HSE06 hybrid DFT run on LuInS2 (P63/mmc), on the lattice of ScInS2 finished: calculated energy gap = 0.97 eV
HSE06 hybrid DFT run on YZr2Rh2Pt (I4/mmm) finished: calculated energy gap = 0.00 eV
HSE06 hybrid DFT run on TiMo5 (P4/mmm) finished: calculated energy gap = 0.00 eV
DFT (PBEsol) run on V2B3 (Cmcm), +3% uniaxial strain along [100], other dimensions held finished: calculated energy gap = 0.00 eV
DD-r²SCANH run on BaSr2CaTe4 (P2/m) finished: calculated energy gap = 2.93 eV
r²SCAN+D3(BJ) run on InAl2S3 (C2/m) finished: calculated energy gap = 1.93 eV
HSE06 hybrid DFT run on HPbSeBr (C2/m) finished: calculated energy gap = 2.35 eV
HSE06 hybrid DFT run on Ga5P4Sb (Cm) finished: calculated energy gap = 1.48 eV
HSE06 hybrid DFT run on Ba4Ge3O10 (I4/mmm) finished: calculated energy gap = 2.11 eV
LDA+U run on CsAlMo2O8 (P-3m1) finished: calculated energy gap = 4.35 eV
TPSSh run on Li2Ta3Nb3O16 (C2) finished: calculated energy gap = 4.09 eV
HSE06 hybrid DFT run on wurtzite CdS (P63mc) finished: calculated energy gap = 1.99 eV [experiment: band gap 2.5 eV]
HSE06 hybrid DFT run on Hf2WCu (P4/mmm) finished: calculated energy gap = 0.00 eV
DFT (PBEsol) run on In3NAs2 (Imm2) finished: calculated energy gap = 0.00 eV
r²SCAN+rVV10 run on TiPt4 (I4/m) finished: calculated energy gap = 0.00 eV
GAM run on ZnReO3 (R-3), on the lattice of ZnMnO3 finished: calculated energy gap = 0.00 eV
HSE06 hybrid DFT run on Rb2InBiBr4Cl2 (P1) finished: calculated energy gap = 2.34 eV
WC run on YNbO4 (I4_1/amd) finished: calculated energy gap = 4.06 eV [experiment: YNbO4 (monoclinic fergusonite, C2/c): band gap 4.55 eV (powder, UV-vis diffuse reflectance)]
r²SCANh run on BaCaAg2Te2F2 (P4mm), on the lattice of BaSrAg2Te2F2 finished: calculated energy gap = 2.23 eV
DFT-LDA run on GaAsO3 (R3m) finished: calculated energy gap = 2.93 eV
r2SCAN meta-GGA run on TaRh2Ru (P4/mmm), on the lattice of TaRh2Ni finished: calculated energy gap = 0.00 eV
DD-RSH-CAM run on Mg2ZnO3 (Immm), +3.6% shear strain between [010] and [100] finished: calculated energy gap = 6.40 eV
mTASK run on TaCo (Pm-3m) (remark: not the ground state) finished: calculated energy gap = 0.00 eV
HSE06 hybrid DFT run on YInOSe2 (P4/nmm) finished: calculated energy gap = 1.65 eV